Crystal  Space group  System  measured  Functional  Result
Mg2STe  P3m1  (0001) plane strained biaxially by +1.5%  -  CAM-B3LYP  lowest q = 0 optical phonon frequency ν_opt (minus sign if imaginary) 74.54 cm^-1
PdAu7  Fm-3m  -  -  EAM (force field)  lowest q = 0 optical phonon frequency ν_opt (minus sign if imaginary) 51.71 cm^-1
LiNbO3-type TiZnO3  R3c  -3% [0001] uniaxial strain  -  DFT-r2SCAN  lowest q = 0 optical phonon frequency ν_opt (minus sign if imaginary) 127.7 cm^-1; mean electronic dielectric constant ε∞ 5.630; orientationally averaged refractive index in the long-wavelength limit 2.373; refractive index difference ne − no -0.165
GeSi11C2  R3m  -  -  DFT-PBEsol  lowest q = 0 optical phonon frequency ν_opt (minus sign if imaginary) 56.87 cm^-1
TaSnSe2 (tantalum tin selenide)  P-6m2  -1.5% [1-100] uniaxial strain  -  DFT-HSE06  lowest q = 0 optical phonon frequency ν_opt (minus sign if imaginary) 32.10 cm^-1
4H-SiC  P63mc  +1.5% shear strain between [0001] and [1-100]  -  Tersoff (force field)  lowest q = 0 optical phonon frequency ν_opt (minus sign if imaginary) 215.3 cm^-1
BaPtCd3 intermetallic  I4mm  -  -  DFT-HSE06  lowest q = 0 optical phonon frequency ν_opt (minus sign if imaginary) 51.88 cm^-1
SrMgZn2  R-3m  -  -  HISS  lowest q = 0 optical phonon frequency ν_opt (minus sign if imaginary) 71.86 cm^-1
Ga7P5As2  R3m  same cell size and shape as Al7P5As2  -  DFT-PBEsol  lowest q = 0 optical phonon frequency ν_opt (minus sign if imaginary) 40.42 cm^-1
Sn2ZrS5Se  P3m1  -  -  PET-OMat-S+D3(BJ) (machine-learned potential)  lowest q = 0 optical phonon frequency ν_opt (minus sign if imaginary) 23.50 cm^-1
MgMnCo2  P4/mmm  -2.25% biaxial strain in the (001) plane  -  PET-OMat-S (machine-learned potential)  lowest q = 0 optical phonon frequency ν_opt (minus sign if imaginary) 189.1 cm^-1
chalcopyrite MgSiN2  I-42d  pressurized to 5 GPa  MgSiN2 (Pna21) at ambient pressure: thermal conductivity = 21.9 W/(m K) (ceramic), thermal conductivity = 23 W/(m K) (ceramic, 300 K), thermal conductivity = 23 W/(m K) (polycrystal, 300 K)  PET-MAD-S 1.6+D3(BJ) (machine-learned potential)  lowest q = 0 optical phonon frequency ν_opt (minus sign if imaginary) 303.1 cm^-1; mean κ_lat (T = 300 K) 65.56 W/(m K); lattice thermal conductivity κ⊥ (normal to c) at 300 K 68.37 W/(m K); lattice contribution to the c-axis thermal conductivity at 300 K 59.95 W/(m K); average lattice thermal conductivity of the isotopically pure crystal at 300 K 69.92 W/(m K)
TiTaHfAl5  P4/mmm  -  -  PET-OMat-S (machine-learned potential)  lowest q = 0 optical phonon frequency ν_opt (minus sign if imaginary) 102.9 cm^-1
TiHfTaGe6 (titanium hafnium tantalum germanide)  P2  pressurized to 1.5 GPa  -  MACE-MPA-0 (machine-learned potential)  lowest q = 0 optical phonon frequency ν_opt (minus sign if imaginary) 96.31 cm^-1
YLaRbKTe4  P2/m  biaxially strained by +1.6% in the (001) plane, cell otherwise fixed  -  DFT-PBEsol  lowest q = 0 optical phonon frequency ν_opt (minus sign if imaginary) 45.41 cm^-1
Cs2SiCl5Br  I4mm  same cell size and shape as Cs2GeCl5Br  -  DFT-r2SCAN  lowest q = 0 optical phonon frequency ν_opt (minus sign if imaginary) 48.41 cm^-1; mean electronic dielectric constant ε∞ 2.677; orientationally averaged refractive index in the long-wavelength limit 1.636; refractive index difference ne − no 0.013
V8Pd intermetallic  I4/mmm  pressurized to 3 GPa  -  MEAM (force field)  lowest q = 0 optical phonon frequency ν_opt (minus sign if imaginary) 134.1 cm^-1
Sn4SSe3  R-3m  -2.4% [1-100] uniaxial strain  -  PET-OMAD-S (machine-learned potential)  lowest q = 0 optical phonon frequency ν_opt (minus sign if imaginary) 26.38 cm^-1
RuO4 (ruthenium oxide)  I-42m  pressurized to 3 GPa  -  DFT (LDA)  lowest q = 0 optical phonon frequency ν_opt (minus sign if imaginary) 141.4 cm^-1
KYNa2I5Br  P1  same cell size and shape as Na2YAgI5Br  -  PET-OMat-S (machine-learned potential)  lowest q = 0 optical phonon frequency ν_opt (minus sign if imaginary) 33.12 cm^-1
TiV2Mn3  P4/mmm  -  -  PET-OMat-S (machine-learned potential)  lowest q = 0 optical phonon frequency ν_opt (minus sign if imaginary) 116.9 cm^-1
K2TlInCl8 (potassium thallium indium chloride)  I-4  pressurized to 3 GPa  -  DFT-r2SCAN  lowest q = 0 optical phonon frequency ν_opt (minus sign if imaginary) 39.67 cm^-1; mean electronic dielectric constant ε∞ 3.030; orientationally averaged refractive index in the long-wavelength limit 1.741; refractive index difference ne − no -0.012
ZrTaFe2 intermetallic  P4/mmm  -  -  EAM (force field)  lowest q = 0 optical phonon frequency ν_opt (minus sign if imaginary) 121.2 cm^-1
Ta2Co intermetallic  I4/mcm  (110) plane strained biaxially by -1%  -  DFT-HSE06  lowest q = 0 optical phonon frequency ν_opt (minus sign if imaginary) 65.98 cm^-1